Calculated properties

Compound  Space group  Case  Method  Remark  Result  experiment
Ge3Te4  Pnma  -  HSE  -  calculated least direct gap 0.75 eV; calculated band gap with spin-orbit coupling 0.35 eV  -
CaMg4Zn  No. 51  wavelength: 300, thickness: 10  PBEsol, from the optical spectrum  -  plasma energy of the free electrons 4.95 eV  -
BaGa2GeS6  P1  -  Boltzmann equation in r2SCAN  -  share of the lattice thermal conductivity that is tunnelling between modes at 300 K by the Boltzmann equation in r2SCAN 13.99 %; ratio of the best direction's lattice thermal conductivity to the worst's at 300 K by the Boltzmann equation in r2SCAN 1.18; lattice thermal conductivity in its worst direction at 300 K by the Boltzmann equation in r2SCAN 0.88 W/(m K); mean width of the phonons, as a share of their frequency, in r2SCAN at 300 K 2.5 %; mean lattice thermal conductivity in r2SCAN at 300 K 0.942 W/(m K)  BaGa2GeS6 (R3): thermal conductivity = 1.1 W/(m K) (along c, 298 K)
MnCoB3  No. 63  -  r²SCAN  -  magnetic moment 0.00 μB per atom  -
AuGaO2  No. 194  -  r²SCAN  -  shear modulus 60 GPa; Young's modulus 162 GPa  -
La2O2Se  No. 164  -  r²SCAN  -  volume 20.8 Å³ per atom  volume = 20.44 Å³/atom (diffraction)
tusionite (MnSn(BO3)2)  -  -  r2SCAN+U  -  largest atomic moment 4.33 μB; magnetisation 0.00 T; lead of parallel spins over the best other order -1 meV per magnetic atom  saturation moment per atom = 0.502 μB (powder, in a saturating field, 1.8 K, saturation magnetization in fields up to 14 T)
pirquitasite (Ag2ZnSnS4)  No. 82  (101) surface plane  r²SCAN  -  surface energy 0.40 J/m²  -
(11-24)-oriented ErFe2Al surface  No. 194  -  r²SCAN  -  work function 3.74 eV  -
huntite-type NdGa3(BO3)4  -  -  r²SCAN  -  shear modulus 65 GPa; Young's modulus 175 GPa  -
AuPb  No. 194  -  r²SCAN  -  bulk modulus 69 GPa  -
Y3SnSe2  No. 15  -  r²SCAN  -  density 5.74 g/cm³; energy above competing phases -3 meV/atom; cohesive energy 5.13 eV/atom; states at Fermi level 0.28 per eV per atom  -
PdCd2Ga  No. 194  -  r²SCAN  -  volume 18.5 Å³ per atom  -
ordered CdTe0.5Se0.5  No. 115  -  DD-r2SCANH with spin-orbit coupling  -  calculated band gap 1.43 eV  -
(100)-oriented HfFeAl surface  No. 63  -  r²SCAN  -  surface energy 2.26 J/m²  -
(011)-oriented Y3CuO surface  No. 63  -  r²SCAN  -  surface energy 1.20 J/m²  -
(110)-oriented NaB6 surface  No. 221  -  GGA-PBEsol  -  work function 4.71 eV  -
calcite-type GaBO3  R-3c  bands: hse06, direction: fastest, kelvin: 300, field: 20, length: 50, mass: 0.35  ensemble Monte Carlo (on r2SCAN's valleys corrected by HSE06, with an input set by hand)  with an input chosen by hand  maximum drift velocity of electrons 2.29 10⁷ cm/s; field at which electrons reach 90% of their maximum velocity 680 kV/cm; drift velocity of electrons at 20 kV/cm 0.211 10⁷ cm/s; mean energy of electrons at 20 kV/cm 0.041 eV; mean velocity of electrons over their first 50 nm at 20 kV/cm 0.20 10⁷ cm/s; electron mobility along the field by Monte Carlo 110 cm²/(V s)  -
Cu2CdGeTe4  I-42m  gap: G0W0, wavelength: 365, period: 100, width: 30, height: 150  r2SCAN+rVV10 with the gap of G0W0@r2SCAN, with independent particles  -  film's refractive index n at 365 nm 3.18; film's extinction coefficient k at 365 nm 1.54  -
ZnGa2GeN4  No. 121  -  r²SCAN  -  electronic permittivity 5.56; lowest optical vibration at Γ 181 cm⁻¹; highest vibration at Γ, with the longitudinal shift 785 cm⁻¹; mean frequency of the polar vibrations 519 cm⁻¹  -
inverse spinel NiFe2O4  No. 74  -  Boltzmann equation in r2SCAN+U  without scattering by spins  ratio of the best direction's lattice thermal conductivity to the worst's at 300 K by the Boltzmann equation in r2SCAN+U 1.08; lattice thermal conductivity in its worst direction at 300 K by the Boltzmann equation in r2SCAN+U 27.84 W/(m K); mean lattice thermal conductivity at 300 K by the Boltzmann equation in r2SCAN+U 29.12 W/(m K); mean lattice thermal conductivity in r2SCAN+U at 300 K in grains of 50 nm 9.1 W/(m K)  NiFe2O4 (inverse spinel, Fd-3m): thermal conductivity = 3.8 W/(m K) (298 K, approximate value)
(10-10)-oriented Sc3Pd2In3 surface  No. 189  -  r²SCAN  -  surface energy 1.25 J/m²  -
Ba4Nb2O9  P-62m  -  GGA-PBEsol  -  density 5.76 g/cm³; energy above competing phases 15 meV/atom  -
BaCaTi2O6  P4/mmm  (110) surface  r²SCAN  -  surface energy 1.07 J/m²  -